DFT results

1. hexagonal NaSbTe2 (space group No. 194): HSE06 with spin-orbit coupling computed band-gap energy 0.70 eV [measured: NaSbTe2 (alloy, Fm-3m): band gap 0.47 eV]
2. SrGaH5 (space group P4/nmm): HSE06 computed band-gap energy 1.80 eV
3. tetragonal Na5AgTe3 (space group No. 119): PBEsol computed band-gap energy 1.33 eV
4. LiScAs2O7 (space group C2): HSE06 computed band-gap energy 5.98 eV
5. orthorhombic Li2GeO3 (space group No. 36): DD-r2SCANH with spin-orbit coupling computed band-gap energy 7.75 eV [measured: optical gap 6.0 eV]
6. orthorhombic CsBr2Cl (space group No. 51): HSE06 computed band-gap energy 3.18 eV
7. triclinic (NO2)AgF4 (space group No. 2): HSE06 computed band-gap energy 3.56 eV
8. tetragonal NaBiCl4 (space group No. 88): r2SCAN computed band-gap energy 3.84 eV
9. monoclinic Sr(SCN)2 (space group No. 12): QSGW computed band-gap energy 6.84 eV
10. rhombohedral RaBaTi2O6 (space group No. 160): HSE06 computed band-gap energy 4.18 eV
11. trigonal KAu3S2 (space group No. 164): DD-r2SCANH with spin-orbit coupling computed band-gap energy 2.18 eV
12. rhombohedral RaPoO3 (space group No. 161): r2SCAN+rVV10 computed band-gap energy 1.81 eV